{"compound": "CoIrW2", "space_group": "P4/mmm, #123", "method": "BEEF-vdW", "remark": "without LO-TO splitting", "maximum zone-center phonon frequency (no LO-TO splitting) [cm^-1]": 253}
{"compound": "CsO3Cl", "space_group": "P21/m", "method": "DFT (PBEsol)", "remark": "without LO-TO splitting", "maximum zone-center phonon frequency (no LO-TO splitting) [cm^-1]": 928}
{"compound": "Sn3S2Se", "space_group": "Immm, #71", "system": "at the lattice parameters of Pb3S2Se", "method": "PET-MAD-S 1.6 (machine-learned potential)", "remark": "without LO-TO splitting", "maximum zone-center phonon frequency (no LO-TO splitting) [cm^-1]": 157}
{"compound": "CsAg2Cl3", "space_group": "Immm", "method": "DFT (r2SCAN)", "remark": "without LO-TO splitting", "maximum zone-center phonon frequency (no LO-TO splitting) [cm^-1]": 221}
{"compound": "Fe2NiPd", "space_group": "Cmmm", "method": "DFT (PBEsol)", "remark": "without LO-TO splitting", "maximum zone-center phonon frequency (no LO-TO splitting) [cm^-1]": 301}
{"compound": "GaInMg3O6", "space_group": "R3m, #160", "method": "DFT (PBEsol)", "remark": "without LO-TO splitting", "maximum zone-center phonon frequency (no LO-TO splitting) [cm^-1]": 675}
{"compound": "GaAlNP", "space_group": "P-4m2", "method": "PET-OMat-S (machine-learned potential)", "remark": "without LO-TO splitting", "maximum zone-center phonon frequency (no LO-TO splitting) [cm^-1]": 551}
{"compound": "AuZr4Hf", "space_group": "P4/mmm, #123", "method": "PET-OMAD-S (machine-learned potential)", "remark": "without LO-TO splitting", "maximum zone-center phonon frequency (no LO-TO splitting) [cm^-1]": 181}
{"compound": "SnGa2MgN4", "space_group": "I-42m, #121", "method": "DFT (r2SCAN)", "remark": "without LO-TO splitting", "maximum zone-center phonon frequency (no LO-TO splitting) [cm^-1]": 668}
{"compound": "InLaMgSr", "space_group": "P4mm, #99", "method": "hybrid DFT (HSE06)", "remark": "without LO-TO splitting", "maximum zone-center phonon frequency (no LO-TO splitting) [cm^-1]": 178}
{"compound": "Be4HgSe4Te", "space_group": "Imm2, #44", "method": "DFT (PBEsol)", "remark": "without LO-TO splitting", "maximum zone-center phonon frequency (no LO-TO splitting) [cm^-1]": 561}
{"compound": "GaLa3O6", "space_group": "Cmc21, #36", "system": "external pressure of 12 GPa", "method": "DFT (r2SCAN)", "remark": "without LO-TO splitting", "maximum zone-center phonon frequency (no LO-TO splitting) [cm^-1]": 684}
{"compound": "VInO4", "space_group": "I41/a, #88", "method": "PET-MAD-S 1.6 (machine-learned potential)", "remark": "without LO-TO splitting", "maximum zone-center phonon frequency (no LO-TO splitting) [cm^-1]": 822, "experimental value": "VInO4 (Cmcm): highest zone-centre phonon = 918 cm⁻¹ (Raman)"}
{"compound": "Tl2La2SSe3", "space_group": "P3m1, #156", "system": "at the lattice parameters of Y2Tl2SSe3", "method": "DFT (PBEsol)", "remark": "without LO-TO splitting", "maximum zone-center phonon frequency (no LO-TO splitting) [cm^-1]": 258}
{"compound": "PtSrO3", "space_group": "Imma, #74", "method": "PET-OMat-S (machine-learned potential)", "remark": "without LO-TO splitting", "maximum zone-center phonon frequency (no LO-TO splitting) [cm^-1]": 581}
{"compound": "Ni2Mo3", "space_group": "C2/m, #12", "method": "DFT (PBEsol)", "remark": "without LO-TO splitting", "maximum zone-center phonon frequency (no LO-TO splitting) [cm^-1]": 280}